Simulation summary

Calculations on Ta2W2Al [I4/mmm] (on the lattice of Ta2W2Cu) with HSE yield a calculated band gap of 0.0 eV.
With MS0, we obtain for NbPt2 [P6/mmm] (at 12 GPa) a density of states within about 0.2 eV of the Fermi level of 1.124 states/eV per atom and a mean Fermi velocity of 4.518 10⁵ m/s.
With GGA-PBEsol, we obtain for Mg2O4Zr [C2/m] an elastic Debye temperature of 563.5 K.
Calculations on WGe2 [I4/mmm] (+1% biaxial strain in the (001) plane) with r2SCAN+rVV10 yield a density of states within about 0.2 eV of the Fermi level of 0.182 states/eV per atom, a mean Fermi velocity of 4.552 10⁵ m/s, an energy relative to the unstrained cell of 4.003 meV/atom and a mean in-plane stress, positive in tension of 4.279 GPa.
Calculations on Au5ScSi [P4/mmm] with LDA yield a density of states within about 0.2 eV of the Fermi level of 0.468 states/eV per atom.
Calculations on AsGa2P [Cm] with GGA-PBEsol yield a formation energy of -0.3 eV per atom.
Calculations on GaNbO4 [Pnc2] with HISS (remark: doubtful) yield a hole mass (harmonic mean over directions) of 1.719 m_e.
With HSE, we obtain for Al3Ga2P2Sb3 [R3m] (at 6 GPa) a calculated band gap of 1.0 eV.
With LDA, we obtain for Ag2Al2La [I4/mmm] (+1% uniaxial deformation along [110]) a volume of 20 Å³ per atom.
With GGA-PBEsol, we obtain for BiLiSr [P-6m2] a volume of 29 Å³ per atom.
With PET-OMAD-S (machine-learned potential), we obtain for CaSnPbTe3 [Imm2] a formation energy of -0.8 eV per atom.
With N12-SX, we obtain for GaN a calculated smallest direct gap of 3.448 eV. Experiment gives it a band gap of 3.39 eV (2H, direct).
Calculations on Cu2Ge3S2Se3 [R3m] (at 0.5 GPa) with PET-OMat-S (machine-learned potential) (remark: without LO-TO splitting) yield a highest zone-center phonon frequency of 233 cm⁻¹.
Calculations on SZn [R3m] (ε_biax = +3% in the (0001) plane) with PET-OMAD-S (machine-learned potential) yield a volume of 20 Å³ per atom. Experimentally, unstrained SZn (16-layer polytype, P63mc) has a volume of 19.78 Å³/atom (diffraction).
With mBEEF, we obtain for AlOV2 [P63/mmc] a density of states within about 0.2 eV of the Fermi level of 0.702 states/eV per atom.
Calculations on Ge2O8TiZr [Immm] (at 5 GPa) with PET-OMat-S (machine-learned potential) yield a lowest optical phonon at the zone centre (negative if imaginary) of 18.97 cm⁻¹.
With DD-r2SCANH, we obtain for Sr3CdC4N8 [R-3m] a calculated band gap of 5.3 eV.
With HISS, we obtain for C2SiTi [R3m] (remark: without LO-TO splitting) a highest zone-center phonon frequency of 876 cm⁻¹.
Calculations on As4O2SSe3 [P1] with LDA yield a calculated band gap of 0.4 eV.
With HSE, we obtain for AlCu [Cmme] (lattice fixed to that of AgAl) a calculated band gap of 0.0 eV. Experimentally, unstrained AlCu (C2/m) has a band gap of 0 eV (metallic, no gap).
Calculations on Al3Rh2Ti [P4/mmm] (ε_biax = +1.5% in the (001) plane) with GGA-PBEsol yield a volume of 14 Å³ per atom.
Calculations on Ga2O3 [R-3] (at 9 GPa) with GGA-PBEsol yield a volume of 10 Å³ per atom. In the lab, Ga2O3 (C2/m) at ambient pressure shows a volume of 10.44 Å³/atom (273 K, diffraction).
Calculations on Ge5SSe2Te2 [R3m] with GGA-PBEsol yield a bulk modulus of 47 GPa.
Calculations on AsGa3S2 [Immm] with r²SCAN yield a volume of 18 Å³ per atom.